{"compound": "Ba1 In2 S2 Se2", "space_group": "Cccm", "system": "N substitutional on S (NS), 1 out of 8", "method": "HSE06", "lattice constant a [Å]": 6.677, "lattice constant b [Å]": 11.33, "lattice constant c [Å]": 11.09, "mean distance from the doped site to its 2 nearest neighbours [Å]": 2.157, "change in volume per atom [%]": -1.538}
{"compound": "Mo1 Pt4", "space_group": "I4/mmm", "method": "r²SCAN", "lattice constant a [Å]": 2.748, "lattice constant c [Å]": 20.17}
{"compound": "WMo2Cr", "space_group": "P4/mmm", "system": "Fe substituting for Mo, 1 in 16", "method": "r²SCAN", "lattice constant a [Å]": 3.088, "lattice constant c [Å]": 6.160}
{"compound": "Ca3 Ga3 Ge2 Pd1", "space_group": "P6̄2m", "method": "r²SCAN", "lattice constant a [Å]": 6.960, "lattice constant c [Å]": 4.350, "density [g/cm³]": 5.287, "mean distance to the nearest neighbour [Å]": 2.794, "shortest distance between two atoms [Å]": 2.719}
{"compound": "Mg4 Sr1 Y3", "space_group": "P4/mmm", "system": "Cd substitutional on Mg (CdMg), 1 out of 16", "method": "r²SCAN", "lattice constant a [Å]": 5.518, "lattice constant c [Å]": 7.744, "mean distance from the doped site to its 14 nearest neighbours [Å]": 3.590, "change in volume per atom [%]": -0.584}
{"compound": "HfZr3NbN5", "space_group": "Cm", "system": "C substituting for N (site 5 of 5), 1 in 15", "method": "r²SCAN", "lattice constant a [Å]": 5.578, "lattice constant b [Å]": 3.219, "lattice constant c [Å]": 13.22, "mean distance from the doped site to its 6 nearest neighbours [Å]": 2.209, "change in volume per atom [%]": 0.572}
{"compound": "Al6 Ti1", "space_group": "C2/m", "method": "r²SCAN", "lattice constant a [Å]": 9.563, "lattice constant b [Å]": 2.837, "lattice constant c [Å]": 8.428}
{"compound": "Pd1 Pt1", "space_group": "P6̄m2", "method": "r²SCAN", "lattice constant a [Å]": 2.732, "lattice constant c [Å]": 4.691, "density [g/cm³]": 16.51, "mean distance to the nearest neighbour [Å]": 2.732, "shortest distance between two atoms [Å]": 2.732}
{"compound": "Ir5 Rh3", "space_group": "Cmmm", "method": "r²SCAN", "lattice constant a [Å]": 7.648, "lattice constant b [Å]": 7.662, "lattice constant c [Å]": 3.825}
{"compound": "Al2 Au1 Cu3", "space_group": "I4₁/amd", "method": "r²SCAN", "lattice constant a [Å]": 3.738, "lattice constant c [Å]": 23.05, "density [g/cm³]": 9.109, "mean distance to the nearest neighbour [Å]": 2.600, "shortest distance between two atoms [Å]": 2.522}
{"compound": "Ge1 Ni2 Pt4 Si2", "space_group": "Pm", "system": "Sb substitutional on Si (SbSi) (site 2 of 2), 1 out of 8", "method": "r²SCAN", "lattice constant a [Å]": 6.309, "lattice constant b [Å]": 3.604, "lattice constant c [Å]": 6.421, "mean distance from the doped site to its 9 nearest neighbours [Å]": 2.638, "change in volume per atom [%]": 2.541}
{"compound": "Al3 Ir1", "space_group": "P6₃/mmc", "system": "Pt substitutional on Ir (PtIr), doped with 12.5% platinum", "method": "r²SCAN", "lattice constant a [Å]": 4.279, "lattice constant c [Å]": 7.736, "mean distance from the doped site to its 11 nearest neighbours [Å]": 2.693, "change in volume per atom [%]": 0.302}
{"compound": "Ba2 H3 I1", "space_group": "P3̄m1", "system": "Sr substitutional on Ba (SrBa), doped with 5.56% strontium", "method": "HSE06", "lattice constant a [Å]": 4.485, "lattice constant c [Å]": 8.073, "mean distance from the doped site to its 4 nearest neighbours [Å]": 2.474, "change in volume per atom [%]": -0.850}
{"compound": "Ge1 Pd1 Zr1", "space_group": "Pnma", "experiment": "a = 6.677, b = 3.954, c = 7.702 Å (quoted from experiment, on the paper's own axes)", "method": "r²SCAN", "lattice constant a [Å]": 6.712, "lattice constant b [Å]": 3.960, "lattice constant c [Å]": 7.737, "density [g/cm³]": 8.731, "mean distance to the nearest neighbour [Å]": 2.622, "mean distance from Zr to its 15 nearest neighbours [Å]": 3.109}
{"compound": "Ge2 Se10 Sn3", "space_group": "P3̄m1", "system": "In substitutional on Sn (InSn) (site 2 of 2), 1 out of 9", "method": "rVV10", "lattice constant a [Å]": 3.943, "lattice constant c [Å]": 28.05, "mean distance from the doped site to its 6 nearest neighbours [Å]": 2.808, "change in volume per atom [%]": -0.846}
{"compound": "Cs1 F2", "space_group": "I4/mmm", "method": "r²SCAN", "lattice constant a [Å]": 4.136, "lattice constant c [Å]": 16.15}